Simulation summary

Ni7Mg in Fm-3m, -1% (001) biaxial strain | r²SCAN | calculated bandgap energy: 0.00 eV
K3CeAs2S8 in P21/c | GGA-PBEsol | net spin moment: 0.07 μB/atom
Y3IrCuNiAl3 in P-62m | HSE | DOS within ~0.4 eV of E_F: 0.579 states/eV per atom
Pb2SnS2Te in I4/mmm | GGA-PBEsol | E_form: -0.42 eV per atom
Sc2TiCu in P4/mmm, -1.5% uniaxial strain along [001], other dimensions held | GGA-PBEsol | DOS within ~0.2 eV of E_F: 1.097 states/eV per atom | ⟨v_F⟩: 2.539 10⁵ m/s | strain energy per atom: 1.519 meV/atom | uniaxial stress σ (positive in tension): -1.752 GPa
PdCl2 in Pa-3 | HISS | mean atomic volume: 18.9 Å³/atom; vs experiment: PdCl2 (Pnnm): volume = 23.33 Å³/atom (diffraction)
Hf2Sn in I4/mmm, +1.5% (001) biaxial strain | GGA-PBEsol | mean atomic volume: 21.5 Å³/atom
Pb3Be3S2Se4 in Cm, ε_[010] = +1.5%, uniaxial | PBEsol+D3(BJ) | strain energy per atom: 1.016 meV/atom | uniaxial stress σ (positive in tension): 0.950 GPa
VCrMnGe in F-43m, -3.6% axial strain along [110] at fixed cross-section | PET-OMat-S (machine-learned potential) | strain energy per atom: 16.55 meV/atom | uniaxial stress σ (positive in tension): -12.10 GPa
Ag3NbSe3Te in R3m | DD-RSH-CAM | calculated bandgap energy: 2.50 eV
Pt2SeO in P4/mmm | MACE-MPA-0 (machine-learned potential) | lowest ω_opt(Γ) (< 0 if imaginary): -312.6 cm⁻¹
CsAgPtF6 in P312 | PET-MAD-S 1.6 (machine-learned potential) | elastic stiffness coefficient c11: 33.79 GPa | elastic stiffness coefficient c12: 31.25 GPa | elastic stiffness coefficient c13: 17.35 GPa | elastic stiffness coefficient c33: 27.02 GPa | elastic stiffness coefficient c44: 9.48 GPa